DFT results

formula, symmetry, system, method, result, measured
monoclinic Y2H2TeSe3, Pm, -, rVV10, heat of formation -1.03 eV per atom, -
CoNi2Cu, P4/mmm, -, PBEsol+SOC, magnetic moment 0.68 μB per atom, -
D019 Ti3Al, -, -, rSCAN, calculated E_gap 0.00 eV, "band gap = 0 eV (metallic, no gap)"
CuNiO2, C2/m, -1% biaxial strain in the (001) plane, PET-OMat-S (machine-learned potential), "strain-induced change in total energy 1.702 meV atom⁻¹; average in-plane normal stress (+ tensile, − compressive) -2.750 GPa", -
orthorhombic SiSe2, Ibam, -, HISS, calculated E_gap 2.83 eV, SiSe2 (phase not stated): band gap = 2.4 eV
orthorhombic SrSnO3, Imma, -, hybrid DFT (HSE06), calculated E_gap 3.47 eV, "SrSnO3 (perovskite, Pnma): optical gap = 4.06 eV"
TiRuGa, P-62m, -, MS0, density of states N(E) averaged over approximately E_F ± 0.2 eV 0.289 states/eV per atom, -
Fe3Ge, Fm-3m, -2.4% uniaxial strain along [111], hybrid DFT (HSE06), magnetic moment 2.09 μB per atom, unstrained Fe3Ge (Fm-3m): saturation moment per atom = 1.323 μB (saturation magnetisation)